DFT results

Crystal  Space group  Method  ΔHf [eV atom⁻¹]  observed
Ta₂SnAs₃  Cm, No. 8  r2SCAN+rVV10  -0.4  -
La₃Si₃Sb  Immm, No. 71  DFT (r2SCAN)  -0.9  -
ZnInAsTe  R3m  r2SCAN+rVV10  -0.4  -
β-Li3PO4  Pmn21  DFT (r2SCAN)  -2.6  formation enthalpy = -2096 kJ/mol (powder, 298.15 K, evaluated thermochemical data)
InBS₃  P2₁/c, No. 14  r2SCAN+rVV10  -0.4  -
BaTa2Se2S2  Pmm2  r2SCAN+rVV10  -1.5  -
ZnGeSb₂  Pna2₁, No. 33  r2SCAN+rVV10  0.0  -
YTaF₈  P2₁, No. 4  HSE06+D3  -3.7  -
IrO₃  R-3c, No. 167  r2SCAN+rVV10  -0.7  -
Sr₂SnTcO₆  P2₁/c, No. 14  hybrid DFT (HSE06)  -2.3  -
CuAlBPN₄  I-4, No. 82  DFT (r2SCAN)  -0.8  -
ScCuSn  F-43m, No. 216  DFT (r2SCAN)  -0.6  -